DFT (PBEsol) run on Pb7S5Te2 in C2/m, +0.75% uniaxial deformation along [010] finished: volume = 27.8 Å³/atom
DFT (PBEsol) run on PbMgO2 in P4/nmm, -1.6% uniaxial deformation along [001] finished: volume = 17.8 Å³/atom
rSCAN run on 3C-silicon carbide finished: volume = 10.3 Å³/atom; vs measured: volume = 10.35 Å³/atom (diffraction)
r2SCAN meta-GGA run on In2GaAsSb2 in Imm2, +3.6% biaxial strain in the (010) plane finished: volume = 32.4 Å³/atom
DFT (PBE) run on AlIn2PSb2 in C2/m, at a pressure of 6 GPa finished: volume = 23.3 Å³/atom
BLYP run on SrHfNi2Sb2 in R3m finished: volume = 23.4 Å³/atom
PET-MAD-S 1.6 (machine-learned potential) run on MoLaCsO5 in P4/nmm, at a pressure of 3 GPa finished: volume = 17.5 Å³/atom
DFT (PBEsol) run on Al8NiCuMo2 in P4/mmm, (100) biaxial strain, ε = -3.6% finished: volume = 16.6 Å³/atom
DFT (PBE) run on cubic PbTiO3 in Pm-3m finished: volume = 12.5 Å³/atom; vs measured: PbTiO3 (P4mm): volume = 12.66 Å³/atom (90 K, diffraction)
r2SCAN+rVV10 run on GeBi3SbTe7 in P3m1 finished: volume = 33.0 Å³/atom
DFT-LDA run on Tl2SbBi in P4/mmm finished: volume = 28.9 Å³/atom
DFT (PBEsol) run on Ga2NAs in P3m1, (10-10) biaxial strain, ε = +1% finished: volume = 17.2 Å³/atom
DFT (PBEsol) run on yttrium niobate in Cmmm finished: volume = 13.1 Å³/atom; vs measured: YNbO4 (C2/c): volume = 12.22 Å³/atom (diffraction)
r2SCAN meta-GGA run on zinc metastannate in C2/m finished: volume = 12.2 Å³/atom
PET-OMat-S (machine-learned potential) run on Ru2Rh in C2/c, +2.4% uniaxial strain along [001] finished: volume = 14.0 Å³/atom
PBE+D3(BJ) run on Zn2SSe in P63mc finished: volume = 20.9 Å³/atom
PET-MAD-S 1.6 (machine-learned potential) run on Al2CuAgS4 in I-4 finished: volume = 19.8 Å³/atom
DFT (PBE) run on Y4LaN5 in R-3m, (0001) biaxial strain, ε = +2% finished: volume = 16.0 Å³/atom
PET-OMAD-S (machine-learned potential) run on MoW2Si6 in C222 finished: volume = 13.3 Å³/atom
PET-OMat-S (machine-learned potential) run on PdAg in P3m1, (11-20) biaxial strain, ε = +2.4% finished: volume = 16.9 Å³/atom
PET-MAD-S 1.6 (machine-learned potential) run on HfO2 in Pca21 finished: volume = 11.1 Å³/atom; vs measured: HfO2 (P21/c): volume = 11.53 Å³/atom (diffraction)
DFT (PBE) run on hafnium germanate in Pmmn finished: volume = 12.3 Å³/atom; vs measured: HfGeO4 (I41/a): volume = 10.34 Å³/atom (diffraction)
DFT (PBEsol) run on SnSi2O6 in C222, (001) biaxial strain, ε = -0.8% finished: volume = 16.2 Å³/atom
MACE-MPA-0 (machine-learned potential) run on GeSi2O6 in C222, +2% uniaxial deformation along [001] finished: volume = 14.9 Å³/atom
DFT-LDA run on SnPb4S4Te in R3m, +1.5% uniaxial deformation along [010] finished: volume = 25.7 Å³/atom
DFT-LDA run on cubic perovskite cesium cadmium fluoride in Pm-3m finished: volume = 16.9 Å³/atom
PET-MAD-S 1.6 (machine-learned potential) run on AlGa2As3 in P3m1 finished: volume = 22.8 Å³/atom
r2SCAN+rVV10 run on RuMoSi in F-43m finished: volume = 16.0 Å³/atom
PET-OMAD-S (machine-learned potential) run on δ-WN in P-6m2 finished: volume = 10.1 Å³/atom; vs measured: volume = 10.23 Å³/atom (diffraction)
PET-OMAD-S (machine-learned potential) run on Al5GaTi6 in C2/m finished: volume = 15.6 Å³/atom
DFT (PBE) run on ScSb3Se3Te3 in Cm finished: volume = 33.4 Å³/atom
DFT (PBE) run on hafnium disulfide in Pca21 finished: volume = 20.0 Å³/atom